calcium hydride chloride [P63/mmc, hexagonal] by HSE06@PBE => computed band gap 5.1 eV
Cs2NiO2 [I4/mmm], (110) surface, 9.2 Å film by DFT (PBEsol) => computed band gap 0.9 eV
AgGaS2, (110) film, about 8 Å thick (on the ordered crystal's own axes), with Se for the outermost S by DFT (PBE) => computed band gap 1.7 eV
Si3CGe2(100) surface [I-4m2, tetragonal], 3.6 Å film by DFT (PBEsol) (remark: doubtful: the gap is so narrow that the bands may be crossed or inverted) => computed band gap 0.0 eV
MgIn2Se4 [R-3m] by PBE+D3(BJ) => computed band gap 0.4 eV
ordered In0.8Ga0.2As [Imm2, orthorhombic] by r2SCAN meta-GGA => computed band gap 0.2 eV [measured: In0.8Ga0.2As (alloy, zinc blende, F-43m): band gap 0.52 eV (film, 300 K, photoluminescence)]
In4AlGa3S2Se6 [P3m1] by PBE+D3(BJ) => computed band gap 0.5 eV
2H-SiC [P63mc], (10-10) surface, 13.3 Å film, hydrogen-capped by DFT (PBEsol) => computed band gap 2.5 eV [measured: bulk SiC (2H, P63mc): band gap 3.2 eV]